Computed values

MACE-MPA-0+D3(BJ) (machine-learned potential) run on monoclinic BaCd₂Pb₃S₆ [C2/m] (remark: without LO-TO splitting) finished: highest optical phonon frequency at Γ = 255 cm-1
DFT (PBEsol) run on BaAu4Sb [F-43m] (remark: without LO-TO splitting) finished: highest optical phonon frequency at Γ = 166 cm-1
PET-OMat-S (machine-learned potential) run on tetragonal Pd₃In₂ [I4/mmm], cell parameters taken from Pd₃Al₂ (remark: without LO-TO splitting) finished: highest optical phonon frequency at Γ = 228 cm-1
DFT (PBEsol) run on LaGa3 [Pmmn] (remark: without LO-TO splitting) finished: highest optical phonon frequency at Γ = 192 cm-1
MACE-MPA-0 (machine-learned potential) run on monoclinic MnSnNi₁₀ [C2/m] (remark: without LO-TO splitting) finished: highest optical phonon frequency at Γ = 278 cm-1
rVV10 run on InGa3Te3S [P3m1], at 1 GPa (remark: without LO-TO splitting) finished: highest optical phonon frequency at Γ = 275 cm-1
r2SCAN+D3(BJ) run on VMoSe3Te [P3m1] (remark: without LO-TO splitting) finished: highest optical phonon frequency at Γ = 346 cm-1
PET-OMAD-S (machine-learned potential) run on Cd2SeTe [P3m1] (remark: without LO-TO splitting) finished: highest optical phonon frequency at Γ = 173 cm-1
SevenNet-l3i5 (machine-learned potential) run on orthorhombic In₄AlSb₄As [Imm2] (remark: without LO-TO splitting) finished: highest optical phonon frequency at Γ = 281 cm-1
DFT (PBEsol) run on Pb2Hg4Se3S3 [P1], +1% biaxial strain in the (001) plane (remark: without LO-TO splitting) finished: highest optical phonon frequency at Γ = 269 cm-1
r2SCAN meta-GGA run on monoclinic CaY₃Pt₄Mg₂ [C2] (remark: without LO-TO splitting) finished: highest optical phonon frequency at Γ = 314 cm-1
r2SCAN meta-GGA run on cubic Nb₃CrC₄ [Pm3̄m], ε_biax = +2% in the (001) plane (remark: without LO-TO splitting) finished: highest optical phonon frequency at Γ = 617 cm-1
SevenNet-0 (machine-learned potential) run on cubic Mg₂Sc₆NO [Fm3̄m] (remark: without LO-TO splitting) finished: highest optical phonon frequency at Γ = 465 cm-1
DFT (PBEsol) run on monoclinic Sr₂Hf₃S₈ [C2/m], under 2 GPa (remark: without LO-TO splitting) finished: highest optical phonon frequency at Γ = 364 cm-1
DFT (PBEsol) run on rhombohedral Li₂NaInCl₆ [R3], (101̄0) plane strained biaxially by -2.4%, remaining dimensions unchanged (remark: without LO-TO splitting) finished: highest optical phonon frequency at Γ = 308 cm-1
DFT (PBEsol) run on SrB2C2 [I4/mcm] (remark: without LO-TO splitting) finished: highest optical phonon frequency at Γ = 1258 cm-1
DFT (PBEsol) run on rhombohedral Ga₇P₃As₃Sb [R3m] (remark: without LO-TO splitting) finished: highest optical phonon frequency at Γ = 363 cm-1
PET-OMat-S (machine-learned potential) run on tetragonal HfIrGe₂ [P4/nmm] (remark: without LO-TO splitting) finished: highest optical phonon frequency at Γ = 222 cm-1
DFT (PBEsol) run on tetragonal Ca₃LaFe₄C₄ [I4mm], ε_biax = -1% in the (100) plane (remark: without LO-TO splitting) finished: highest optical phonon frequency at Γ = 631 cm-1
SevenNet-0 (machine-learned potential) run on NiWO4 [P2/c], +2% biaxial strain in the (001) plane, other dimensions held (remark: not the ground state; without LO-TO splitting) finished: highest optical phonon frequency at Γ = 806 cm-1; vs measured: unstrained NiWO4 (wolframite, monoclinic P2/c): highest zone-centre phonon 890 cm⁻¹ (powder, Raman spectroscopy)
DFT (PBEsol) run on monoclinic In₂GaAsSb₂ [Cm] (remark: without LO-TO splitting) finished: highest optical phonon frequency at Γ = 164 cm-1
DFT-LDA run on Al3AsSb2 [P3m1] (remark: without LO-TO splitting) finished: highest optical phonon frequency at Γ = 360 cm-1
PET-OMAD-S (machine-learned potential) run on orthorhombic NbTiMo₄ [Cmm2] (remark: without LO-TO splitting) finished: highest optical phonon frequency at Γ = 252 cm-1
DFT (PBEsol) run on triclinic CuNb₂S₅O [P1] (remark: without LO-TO splitting) finished: highest optical phonon frequency at Γ = 651 cm-1